Simulation summary

- GaNbO4(010) slab (space group Cmmm, orthorhombic), 13.4 Å thick film: DFT (r2SCAN) valence band maximum below the vacuum level 7.51 eV
- α-quartz SiO2 (space group P3121), (0001) surface, 5.5 Å film: HSE06@PBE calculated energy gap 5.40 eV; vs experiment: bulk SiO2 (α-quartz, P3121): band gap 8.9 eV
- Y3Ag3Pb2Si (space group P-62m, hexagonal): DFT (PBE) theoretical density 8.129 g cm⁻³, average nearest-neighbor distance 2.880 Å, lattice parameter a 7.451 Å, cell length c 4.388 Å, Pb–neighbour distance averaged over the 9 closest atoms 3.092 Å, Si–neighbour distance averaged over the 9 closest atoms 2.845 Å
- ScAlN2 (space group P4/mmm): DFT (r2SCAN) calculated energy gap 1.11 eV
- Sb2Se3 (space group Pnma), sheet, 2 layers: PBE+D3 calculated smallest valence-to-conduction band gap at the same k-point 0.874 eV; vs experiment: bulk Sb2Se3 (Pnma): smallest direct gap 1.22 eV
- Mg2SnSiO6 (space group R3), Sb substituting for Si, 1 in 4: DFT (r2SCAN) lattice parameter a 5.112 Å, cell length c 13.83 Å, average distance from the impurity site to the 6 nearest atoms 2.103 Å, ΔV/V (per-atom volumes) 4.876 %
- W2Mo2S7Se (space group Pm, monoclinic), 2D slab, 2L: PBE0@PBE calculated energy gap 2.38 eV
- delafossite PdCoO2(11-20) slab, 4.3 Å thick film: DFT (PBEsol) density of states within about 0.2 eV of the Fermi energy 0.974 states/eV per atom
- 3R-MoTe2 (space group R3m), sheet, 1 layer: rev-vdW-DF2 E_vac − E_CBM 3.99 eV; vs experiment: MoTe2 (P63/mmc): electron affinity 4.14 eV (film, 5.6 nm, UPS valence edge combined with the Tauc gap)
- CoFe(010) slab (space group Cmmm, orthorhombic), 4.0 Å thick film: DFT (PBEsol) density of states within about 0.2 eV of the Fermi energy 0.885 states/eV per atom, degree of spin polarisation around EF -62.33 %, largest atomic spin magnetic moment 2.798 μB
- Cs2LiGaCl6 (space group R-3m, rhombohedral): DFT (PBE) heat of formation -1.85 eV/atom
- NaCl-type YBi(001) slab, 15.8 Å thick film: r2SCAN+rVV10 density of states within about 0.2 eV of the Fermi energy 0.088 states/eV per atom
- zinc-blende HgSe(110) slab (space group F-43m, cubic), 4.3 Å thick film: hybrid DFT (HSE06) calculated energy gap 1.91 eV; vs experiment: bulk HgSe (F-43m): band gap 0.0 eV (zero-gap material)
- ZnAl2O4 spinel (space group Fd-3m), neutral Zn vacancy, 28-atom cell, from the pure elements: MACE-MPA-0 (machine-learned potential) formation enthalpy 6.23 eV
- tetragonal SrHfO3(100) slab (space group I4/mcm, tetragonal), 5.8 Å thick film: DFT (r2SCAN) valence band maximum below the vacuum level 5.54 eV
- HfSeTe, Bi substituting for Te in a sheet, 1 in 12: DFT (PBEsol) work function φ 4.78 eV
- InGaNSb(11-20) slab (space group P3m1, trigonal), 5.8 Å thick film: DFT (PBEsol) surface energy per unit area 0.40 J m-2
- In2CN (space group R-3m, rhombohedral): DFT (PBE) lattice parameter a 3.343 Å, cell length c 16.86 Å, theoretical density 7.809 g cm⁻³, average nearest-neighbor distance 2.380 Å, smallest interatomic separation 2.374 Å
- InAs, (110)-oriented film, t ≈ 9 Å, outermost As atoms replaced with Sb: DFT (PBEsol) E_vac − E_CBM 3.85 eV
- LiFeO2 (space group I41/amd): DFT (PBEsol) lattice parameter a 3.991 Å, cell length c 8.098 Å, theoretical density 4.881 g cm⁻³, average nearest-neighbor distance 1.950 Å, smallest interatomic separation 1.935 Å; vs experiment: a = 4.057, c = 8.759 Å (tetragonal α-LiFeO2 structure); LiFeO2 (cubic, Fm-3m): density 4.368 g/cm³ (single crystal)
- WMoTe4 (space group Pmn21): DFT (PBE) density of states within about 0.4 eV of the Fermi energy 0.329 states/eV per atom
- Sc3InN4 (space group Fmmm, orthorhombic), O_N (site 2 of 3), substitution level 1/16: DFT-LDA (remark: doubtful: it includes the strain energy of another functional's geometry) ΔE_sub -2.98 eV
- Li2PNO2 (space group Cmc21), neutral N interstitial, 48-atom cell: DFT (r2SCAN) net spin magnetic moment per cell 1 μB, largest atomic spin magnetic moment 0.210 μB
- NiGaS2Br2 (space group Pmm2), sheet, 1 layer: rVV10 (remark: doubtful) magnetic moment per atom 0.02 μB per atom